Within rVV10, C₁₀H₁₀Cl₂HgN₆O₂ [#2] (at 1.5 gigapascals) (remark: without LO-TO splitting) is found to have a maximum zone-center phonon frequency (no LO-TO splitting) of 3410 cm^-1.

Within PET-OMat-S (machine-learned potential), BAl3AsSb3 [P3m1] (remark: without LO-TO splitting) is found to have a maximum zone-center phonon frequency (no LO-TO splitting) of 514 cm^-1.

Within PBEsol, Ag5 Ca4 Sr1 [#123] (remark: without LO-TO splitting) is found to have a maximum zone-center phonon frequency (no LO-TO splitting) of 187 cm^-1.

In the lab, unstrained O2 Si1 (P42/mnm) shows a highest zone-centre phonon of 966.2 cm⁻¹ (Raman). O2 Si1 [#14] ((100) in-plane biaxial strain of -2.25%, no out-of-plane cell relaxation) was studied in r2SCAN (remark: without LO-TO splitting), where its maximum zone-center phonon frequency (no LO-TO splitting) equals 1274 cm^-1.

Within Stillinger-Weber (force field), Hg8S6TeSe [Pm] (remark: without LO-TO splitting) is found to have a maximum zone-center phonon frequency (no LO-TO splitting) of 343 cm^-1.

Ge1 O4 Pb2 [#139] was studied in LDA (remark: without LO-TO splitting), where its maximum zone-center phonon frequency (no LO-TO splitting) equals 629 cm^-1.

Within PBEsol, Cd2 In3 Mn1 Zn1 [#12] (remark: without LO-TO splitting) is found to have a maximum zone-center phonon frequency (no LO-TO splitting) of 197 cm^-1.

Within PBEsol, Al6 B1 N8 Y1 [#156] (remark: without LO-TO splitting) is found to have a maximum zone-center phonon frequency (no LO-TO splitting) of 1124 cm^-1.